Simulation summary

- InHgBi2As2 in Pm, no. 6, on the lattice of CdHgBi2As2: PBEsol density of states within about 0.2 eV of the Fermi energy 0.440 states/eV per atom
- B4AsBi3 in I-42m, no. 121: vdW-DF3-opt2 computed electronic band gap 0.6 eV
- MoCr8 in I4/mmm, no. 139: HSE06 atomic volume 12 Å³/atom
- ordered Sr0.5Ca0.5O in R-3m, no. 166: DD-RSH-CAM computed lowest direct bandgap 6.714 eV
- ZnWSe4 in C2/c: LDA density of states within about 0.4 eV of the Fermi energy 0.306 states/eV per atom
- V4PdSi5 in P4/mmm, no. 123: PBEsol density of states within about 0.2 eV of the Fermi energy 0.907 states/eV per atom
- BaPdSnSi2 in I4mm, no. 107: HSE06 lowest zone-center optical phonon frequency (negative if imaginary) 86.85 cm⁻¹
- Ga4AsPSb2 in I-4, no. 82: HSE06 atomic volume 25 Å³/atom
- Zr3TiCo4Si4 in I4mm: r2SCAN enthalpy of formation -0.8 eV per atom
- BaSiN2 in Cmce, no. 64: r2SCAN atomic volume 15 Å³/atom [experimental value: volume = 15.09 Å³/atom (150 K, diffraction)]
- Ga2Al2PAs3 in Fmm2: MS2 atomic volume 22 Å³/atom
- AlGa3P2N2 in I4/mmm, no. 139: HSE06 computed electronic band gap 0.0 eV
- TiPt2In in P4/mmm, no. 123: PET-MAD-S 1.6 (machine-learned potential) (remark: without LO-TO splitting) highest phonon wavenumber at q = 0 (without LO–TO splitting) 249 cm⁻¹
- Cu3TaS2Te2 in Cmm2, no. 35, at 4 GPa: r2SCAN a-axis lattice constant 7.828 angstrom, b 8.006 angstrom, lattice constant c 5.520 angstrom, D_calc 6.634 g/cm^3, mean nearest-neighbour distance 2.368 angstrom, minimum distance from S to its nearest neighbors 2.308 angstrom
- chromium silicon telluride (CrSiTe3) in R-3, no. 148: optPBE-vdW maximum site-projected spin moment 3.040 μB [experimental value: ordered moment = 2.8 μB (rhombohedral van der Waals layered, single crystal, for Cr, 2 K, isothermal magnetization)]
- TaMo5 in P4/mmm, no. 123: PET-MAD-S 1.6 (machine-learned potential) atomic volume 16 Å³/atom
- BaSrIn2N2 in Imma: SCAN+rVV10 enthalpy of formation -0.6 eV per atom
- Ca2PdZnP2 in P-6m2, no. 187: HSE06 (remark: doubtful: it includes the strain energy of another functional's geometry) enthalpy of formation -1.0 eV per atom
- BeZn3Te4 in P-43m: r2SCAN relative permittivity ε_r (electronic contribution, averaged over directions) 7.583, mean long-wavelength refractive index 2.754, Δn (n_e − n_o) 0.000
- MgZn4SSe4 in R3m, no. 160: r2SCAN CBM effective mass 0.16 m0
- LaPd4Zn in Cmmm, -4.5% biaxial strain in the (100) plane: SCAN computed electronic band gap 0.0 eV
- TaMoCN in Pmm2: PBEsol enthalpy of formation -0.8 eV per atom
- Mg2C3 in Pnnm: PET-OMat-S (machine-learned potential) atomic volume 13 Å³/atom
- NiGa in Cmcm, no. 63, on the lattice of NbGa: HSE06 computed electronic band gap 0.0 eV
- CsSnH in Ama2, no. 40, +2.25% shear strain between [010] and [100]: GW (G0W0@r2SCAN) computed electronic band gap 1.5 eV
- P3O4Br in P4/mmm, no. 123: PBEsol lowest zone-center optical phonon frequency (negative if imaginary) -395.0 cm⁻¹, R(589 nm) 40.03 %, index of refraction at 589 nm 4.117, k at 589 nm 1.129, index of refraction at 193 nm 1.817, k at 193 nm 2.143
- Ga3In2S2 in R-3m, no. 166: PBEsol B_0 59 GPa
- TeOF2 in P1, no. 1: AFQMC cohesive energy 3.284 eV per atom
- Be3Zn3Te4Se2 in P1, no. 1: r2SCAN+D3(BJ)-ATM+SOC enthalpy of formation -0.6 eV per atom
- Ta3W2V in P4/mmm, no. 123: r2SCAN D_calc 16.16 g/cm^3, mean nearest-neighbour distance 2.770 angstrom, a-axis lattice constant 3.214 angstrom, lattice constant c 9.565 angstrom, average nearest-neighbor distance at the 8-coordinate V site 2.760 angstrom
- HfTa4Mo in P-1: HSE06 density of states within about 0.4 eV of the Fermi energy 0.885 states/eV per atom
- KLi2Ag2NBr2 in R-3m, no. 166: r2SCAN+SOC (remark: doubtful: it includes the strain energy of another functional's geometry) energy relative to the composition-weighted average of KLi4NBr2 and KAg4NBr2 in their R-3m forms 43.16 meV per atom